Simulation summary

With LDA, we obtain for Pb2SiC [Pmm2, no. 25] (uniaxial [001] strain of -1.2%) a density of electronic states g(E) within roughly 0.2 eV on either side of the Fermi level of 0.347 states/eV per atom and a mean magnitude of the group velocity on the Fermi surface of 8.628 10⁵ m/s.

Calculations on NiSi [Pmmn, no. 59] (uniaxial [010] strain of -2.4%) with PBEsol yield an a of 3.041 Å, a lattice constant b of 3.175 Å, a c of 4.684 Å, a crystallographic density D_x of 6.373 g/cc, an avg. NN distance r_NN of 2.340 Å and a minimum first-shell distance around Ni of 2.340 Å. Measurements on NiSi (Pmmn) find a = 3.027 Å (powder XRD, on the paper's own axes). Measurements on unstrained NiSi (Pnma) find a density of 5.92 g/cm³.

With PBE, we obtain for WS3 [P6/mmm, no. 191] a density of electronic states g(E) within roughly 0.4 eV on either side of the Fermi level of 0.561 states/eV per atom.

With SevenNet-l3i5 (machine-learned potential), we obtain for ordered CoGe0.25Si0.75 [R3, no. 146] a lowest zone-center optical phonon frequency (negative if imaginary) of 155.1 cm-1.

With r²SCAN, we obtain for Sr2SnTiO6 [Pmm2, no. 25] a calculated bandgap of 2.69 eV.

Calculations on CdZnSnO4 [Imma, no. 74] (-1.6% equibiaxial strain in (010)) with PBEsol yield a strain energy of 4.843 meV atom⁻¹ and an avg. in-plane stress (+ = tension) of -3.593 GPa.

With PBEsol, we obtain for HfW2TiO8 [Pm, no. 6] (uniaxial [010] strain of -1%) an average volume per atom of 11.2 Å³ per atom.

With PBE+D3(BJ), we obtain for Cu2SnP2Cl2 [Fmm2, no. 42] an average volume per atom of 20.6 Å³ per atom.